Calculations on zinc-blende GaP in F-43m (-1% biaxial strain in the (001) plane) with GFN1-xTB (tight binding) yield a cell volume per atom of 22 A^3/atom. Measurements on unstrained GaP (F-43m) find a volume of 20.24 Å³/atom (diffraction).
Calculations on CoNiGe<sub>2</sub> in No. 31 with PBEsol yield a cell volume per atom of 13 A^3/atom.